Within PBEsol, monoclinic Li-La-Au-Zn compound LiLaAu$_2$Zn$_2$ (C2/m) (remark: doubtful: it relaxed to a cell whose proportions differ from the given one's by over 8%) is found to have a V/N of 19.2 Å3/atom. Within HSE06, orthorhombic iridium tungsten oxide (Ir$_3$WO$_8$) (Immm) is found to have a V/N of 10.8 Å3/atom. cubic Er-Zr-Co compound ErZrCo$_2$ (Fm$\bar{3}$m) (under biaxial strain of -3% in the (110) plane) was studied in PBEsol, where its V/N equals 15.7 Å3/atom. Within PBEsol, MoWCoNi2Si4 (C2) (C2 order with 100% unlike pairs) is found to have a V/N of 13.8 Å3/atom. K2GeBr6 (I4/m) was studied in PET-OMat-S+D3(BJ) (machine-learned potential), where its V/N equals 30.6 Å3/atom. monoclinic Ti-Nb-Mn compound Ti$_3$NbMn$_4$ (C2/m) was studied in r2SCAN, where its V/N equals 13.3 Å3/atom. Within PBEsol, ScMnPd4 (F-43m) is found to have a V/N of 16.2 Å3/atom. Within MACE-MPA-0 (machine-learned potential), tetragonal Mo-Ru-Cu compound MoRuCu (I4mm) is found to have a V/N of 13.8 Å3/atom. trigonal beryllium cadmium telluride (Be$_4$CdTe$_5$) (P3m1) was studied in GFN1-xTB (tight binding), where its V/N equals 23.7 Å3/atom. rhombohedral NaNCO (R3m) (under biaxial strain of +2.4% in the (0001) plane) was studied in LDA, where its V/N equals 13.3 Å3/atom. Experimentally, unstrained NaNCO (R3m) has a volume of 13.93 Å³/atom (diffraction). Within r2SCAN, Cd3Zn3Se5Te (P3m1) (+0.8% biaxial strain in the (0001) plane) is found to have a V/N of 27.0 Å3/atom. Within r2SCAN, rhombohedral Nb-V-Fe compound Nb$_2$V$_3$Fe (R$\bar{3}$m) is found to have a V/N of 14.5 Å3/atom. Within PBEsol, cubic Ti-Ag compound TiAg (Fd$\bar{3}$m) (remark: doubtful: the cell isn't fully relaxed) is found to have a V/N of 16.9 Å3/atom. Experimentally, TiAg (P4/mmm) has a volume of 17.17 Å³/atom (diffraction). tetragonal Fe-Cu-Al-Ga compound Fe$_2$CuAl$_2$Ga (I4/mmm) was studied in PBEsol, where its V/N equals 11.9 Å3/atom. trigonal Al$_3$In$_3$Sb$_4$As$_2$ (P3m1) was studied in SG4, where its V/N equals 29.5 Å3/atom. trigonal BaSbAsO$_6$ (P$\bar{3}$1m) was studied in MACE-MPA-0 (machine-learned potential), where its V/N equals 15.3 Å3/atom. Within EAM (force field), tetragonal Zr-Fe-Co compound Zr$_2$FeCo (P4/mmm) is found to have a V/N of 15.8 Å3/atom. Cu2SiSe3 (Cc) (+0.75% biaxial strain in the (010) plane) was studied in MACE-MPA-0+D3(BJ) (machine-learned potential), where its V/N equals 20.4 Å3/atom. Within r2SCAN, tetragonal zirconium tungsten carbide (Zr$_4$WC$_4$) (I4/m) is found to have a V/N of 13.7 Å3/atom. Within PBEsol, 87R-SiC (R3m) (under biaxial strain of +1.2% in the (11$\bar{2}$0) plane) is found to have a V/N of 10.5 Å3/atom. When unstrained SiC (R3m) is measured, the volume is 10.35 Å³/atom (diffraction). orthorhombic iron boride (FeB) (Pnma) (AFM stacking of FM (010) layers) was studied in PBEsol, where its V/N equals 7.7 Å3/atom. Measurements on FeB (Pnma) find a volume of 8.23 Å³/atom (300 K, diffraction). V5S2Se4Te4 (P3m1) was studied in rev-vdW-DF2, where its V/N equals 21.4 Å3/atom. Within r2SCAN, Ti4Mo (I4/m) (+0.5% uniaxial strain along [100]) is found to have a V/N of 16.8 Å3/atom. Within LDA, tetragonal In-Sn compound In$_5$Sn$_3$ (P4/mmm) is found to have a V/N of 25.1 Å3/atom.